Simulation summary

We ran DFT (PBE) on the (100) surface of BaAl4 (I4/mmm) (11.4 Å film) and found that its vacuum work function is 3.47 eV.

When the (110) face of ordered RuGa0.5Al0.5 (P4/mmm, no. 123) (t_film = 8.4 Å) is calculated with DFT (PBE), the vacuum work function is 4.50 eV.

We ran DFT (PBEsol) on the (11-20) face of Rh1 Ti1 (R-3m, no. 166) (t_film = 10.2 Å) and found that its vacuum work function is 3.91 eV.

We ran DFT-LDA on P substituting for Se (next to 3 Ti) in a sheet of TaTi2Se6 (8.33% P) and found that its vacuum work function is 5.37 eV.

When the (001) face of Cu2 Ni1 Sn1 (Cmcm, no. 63) (t_film = 8.7 Å) is calculated with r2SCAN meta-GGA, the vacuum work function is 4.65 eV.

We ran DFT-LDA on the (0001) surface of 4H-Ag (P63/mmc) (7.0 Å film) (remark: doubtful: the k-mesh, or the interpolation on it, may be too coarse) and found that its vacuum work function is 5.02 eV. In the lab, Ag (phase not stated) shows a work function of 4.43 eV (approximate, surface-state dependent, photoelectric effect).

We ran DFT (PBEsol) on Ge substituting for Al in a sheet of AlPN2 (25% Ge) (remark: doubtful) and found that its vacuum work function is 4.12 eV.

We ran DFT (PBE) on the (111) face of cubic palladium diselenide (t_film = 7.3 Å) and found that its vacuum work function is 5.42 eV. As measured, PdSe2 (puckered pentagonal layered, Pbca) has a work function of 4.88 eV (film, 20 layers, Kelvin probe force microscopy).